Calculated properties

With r2SCAN, we obtain for SrO2 (I4/mmm) a bulk elastic modulus of 87 GPa.
With r2SCAN, we obtain for In3AgPdRh4Mn3 (P4/nmm) a volume of 16 A^3/atom.
Calculations on Bi2TeO6 (P2_12_12_1) with HSE06 yield an E_form of -1.1 eV atom⁻¹.
With r2SCAN, we obtain for CuPt-ordered GaInP2 (R3m) an E_form of -0.4 eV atom⁻¹.
Calculations on Al2GaSb3 (Cc) with r2SCAN+rVV10 yield a calculated density of 4.67 g cm⁻³, a ΔE vs. competing phases of 3 meV atom⁻¹ and a cohesive energy of 3.36 eV atom⁻¹.
With r2SCAN, we obtain for the (001) AlPd2Ge surface (P2_1) a surface energy of 1.0 J/m^2.
With r2SCAN+rVV10, we obtain for YKTe2 (R-3m) an E_form of -1.7 eV atom⁻¹.
With r2SCAN, we obtain for MoTi4B2HTe (I4/mcm) a bulk elastic modulus of 180 GPa.
Calculations on BaAc4NiS4 (Pmmn) with r2SCAN yield an E_form of -1.9 eV atom⁻¹.
With r2SCAN, we obtain for BaW28Al6Ge2B32 (Cmmm) a magnetization M of 0.0 μB/atom.
Calculations on Mg4Fe7CrS8O32F8 (P-1) with r2SCAN+U yield a bulk elastic modulus of 70 GPa.
With r2SCAN, we obtain for PtSbAs (Pnma) an E_form of -0.4 eV atom⁻¹.
With r2SCAN+rVV10, we obtain for HgGeTe (P3m1) an elongation of the crystal's equilibrium form of 1, a Wulff shape flatness of 1.07, a mean surface energy of the equilibrium morphology of 0.38 J/m^2, a formation energy of a 5 nm nanoparticle of 0.102 eV atom⁻¹ and an ECS sphericity of 0.97.
With HSE06, we obtain for Ge3SeS2 (Pnma) a theoretical direct band gap of 0.17 eV.
Calculations on AuFr2 (P-3m1) with r2SCAN+rVV10 yield an E_form of -0.1 eV atom⁻¹.
With r2SCAN+rVV10, we obtain for the (123) Zn3K2Te4 surface (Ibam) an ionization potential (IP) of 4.9 eV.
Calculations on the (211) NiCoW4B4 surface (Pmmm) (no spin) with r2SCAN yield a vacuum work function of 5.0 eV.
Calculations on Nb (P4_2/mnm) with r2SCAN yield a volume of 18 A^3/atom. In the lab, Nb (Im-3m) shows a volume of 17.98 Å³/atom (diffraction).
Calculations on SnCd30Se24S8 (P-43m) with HSE06 yield a theoretical energy gap of 1.4 eV.
Calculations on TaSrNaSiO6 (F-43m) with HSE06 yield a theoretical energy gap of 4.9 eV.
Calculations on KGdC2O6 (R-3) with HSE06 yield a theoretical energy gap of 6.1 eV.
With HSE06, as a correction to r2SCAN+rVV10, we obtain for the (112) Nb2GdO6 surface (P-1) a HSE06 ionisation potential (IP) of 4.17 eV and an electron affinity χ of the lowest-energy surface calculated with HSE06 of 2.75 eV.
Calculations on Rh4Rb2SiAs3 (P-4m2) with r2SCAN yield a magnetization M of 0.0 μB/atom.
With r2SCAN, we obtain for the (110) tetragonal InTlSe2 surface a surface energy of 0.2 J/m^2.